Calculated properties

Task: estimate the PET-OMAD-S (machine-learned potential) result for Pd3Au2Sn3 (R-3m).
Answer: mean atomic volume 18.1 Å3/atom

Task: estimate the DFT (PBEsol) result for Al8Ga2P4Sb5As (C2) (+2% biaxial strain in the (001) plane, other dimensions held).
Answer: directionally averaged hole effective mass (harmonic mean) 0.178 m_e, energy relative to the unstrained structure 8.558 meV atom⁻¹ and half-trace of the in-plane stress tensor (compression negative) 2.704 GPa

Q: What does mBEEF give for VYSr2O6 (P2_1/c) (at 8 GPa)?
A: The calculated E_gap is 2.17 eV.

In the lab, RhMnAs (P-62m) shows a = 6.482, c = 3.714 Å (diffraction).
Task: estimate the DFT (PBEsol) result for RhMnAs (P-62m) (spins parallel).
Answer: lattice parameter along the a axis 6.401 Å, c-axis length 3.587 Å, ρ 9.111 g/cm^3 and avg. NN distance rNN 2.460 Å

Q: What does OFR2 give for IrPtBa2Sb2 (P-6m2)?
A: The mean atomic volume is 28.7 Å3/atom.

Q: What does DFT (r2SCAN) give for Sn2Ge2SSe3 (Cmmm)?
A: The lattice parameter along the a axis is 8.157 Å, the unit cell dimension b is 11.61 Å, the c-axis length is 4.077 Å, the ρ is 5.608 g/cm^3 and the avg. NN distance rNN is 2.864 Å.

In the lab, unstrained CuGeO3 (Pmma) shows a volume of 11.98 Å³/atom (diffraction).
Q: What does DFT (PBEsol) give for CuGeO3 (P21/c) (+3% biaxial strain in the (001) plane)?
A: The mean atomic volume is 10.6 Å3/atom.

Task: estimate the DFT (PBEsol) result for Y2Au4In3 (P-3m1) (on the lattice of Y2Ni4In3).
Answer: density of states within about 0.2 eV of the Fermi energy 0.317 states/eV per atom

Q: What does hybrid DFT (HSE06) give for Al4NiCo2Ru (P4/mmm) (-2.4% biaxial strain in the (100) plane)?
A: The calculated E_gap is 0.00 eV.

Task: estimate the PET-MAD-S 1.6 (machine-learned potential) result for MgAgGaTe3 (Cm).
Answer: bulk modulus K 41 GPa

Q: What does HISS give for Lu2Br5 (P21/m) (+1.5% uniaxial strain along [010]) (remark: doubtful: the average over energy may be far from the value at the Fermi level itself, and can even change the other way)?
A: The density of states within about 0.4 eV of the Fermi energy is 0.353 states/eV per atom.

Task: estimate the DFT (r2SCAN) result for Co7Zr (P-6m2).
Answer: density of states within about 0.2 eV of the Fermi energy 0.978 states/eV per atom, spin polarization near EF -71.71 %, elastic constant C11 123.0 GPa, elastic constant C12 290.6 GPa, elastic constant C13 137.6 GPa and elastic constant C33 256.3 GPa

Q: What does r²SCAN+SOC give for Ba2Au3Sn4As (P-4m2)?
A: The density of states within about 0.2 eV of the Fermi energy is 0.396 states/eV per atom.

Task: estimate the r²SCAN-L result for carbonyl sulfide (R3m) (at 3 GPa).
Answer: electron band mass 1.56 m_e

Q: What does rSCAN give for Hg3PbS4 (P-43m)?
A: The directionally averaged hole effective mass (harmonic mean) is 1.402 m_e.

Task: estimate the DFT (PBEsol) result for Ta4NbV3Fe4 (P2/m).
Answer: frequency of the lowest Γ-point optical mode (negative values denote imaginary frequencies) 82.66 cm^-1

Q: What does DSH give for TlY2CsTe4 (P-6m2)?
A: The calculated E_gap is 1.93 eV.

Q: What does PET-OMAD-S (machine-learned potential) give for KZrS2 (R-3m)?
A: The heat of formation is -1.60 eV/atom.

In the lab, SF6 (C2/m) at ambient pressure shows a volume of 12.64 Å³/atom (diffraction).
Q: What does HSE06+D3 give for SF6 (Im-3m) (at 6 GPa)?
A: The mean atomic volume is 11.1 Å3/atom.

Q: What does rev-vdW-DF2 give for N2Se3O (Cc)?
A: The mean atomic volume is 19.4 Å3/atom.

Q: What does hybrid DFT (HSE06) give for Nb3W3Mo2 (Cmm2)?
A: The density of states within about 0.2 eV of the Fermi energy is 0.488 states/eV per atom.

Q: What does r²SCAN+D3(BJ) give for Al3SiCP2N (P1) (remark: doubtful: it includes the strain energy of another functional's geometry)?
A: The heat of formation is -0.52 eV/atom.

Task: estimate the DFT (PBEsol) result for Ag4Ni3Co (R3m).
Answer: density of states within about 0.2 eV of the Fermi energy 1.085 states/eV per atom, spin polarization near EF -64.21 % and highest spin moment of any atom 1.804 μ_B

Task: estimate the OFR2 result for MnF3 (Pm-3m) (spins alternating (001) planes) (remark: doubtful: it includes the strain energy of another functional's geometry).
Answer: E − EFM (FM-initialized reference) 88.54 meV per Mn atom

Experimentally, C9H5F3MoO3 (P1) at ambient pressure has a volume of 12.06 Å³/atom (123 K, diffraction).
Q: What does HSE06+D3(BJ) give for C9H5F3MoO3 (P1) (at 2 GPa)?
A: The mean atomic volume is 10.6 Å3/atom.

Q: What does MACE-MPA-0 (machine-learned potential) give for Co2LaSiN (Cmcm)?
A: The bulk modulus K is 131 GPa.

Task: estimate the r²SCAN+rVV10 result for Pd8MoV (P4/m).
Answer: mean atomic volume 14.4 Å3/atom

Q: What does r²SCAN+SOC give for WV2Ge2 (P4/mbm)?
A: The mean atomic volume is 14.3 Å3/atom.

Task: estimate the hybrid DFT (HSE06) result for Ga4Se3S2 (C2/m).
Answer: calculated E_gap 0.00 eV

Q: What does evGW0@PBEsol give for Ge2SiN4 (I-42d) (+2% uniaxial strain along [001])?
A: The calculated minimum direct band gap is 4.614 eV and the median of the optical transition energies is 10.86 eV.

Q: What does DFT (r2SCAN) give for Ag2CuN (C2/m)?
A: The mean atomic volume is 13.7 Å3/atom.

Q: What does DFT (r2SCAN) give for V2Ti2C3 (R3m) (+1% biaxial strain in the (0001) plane)?
A: The mean atomic volume is 10.8 Å3/atom.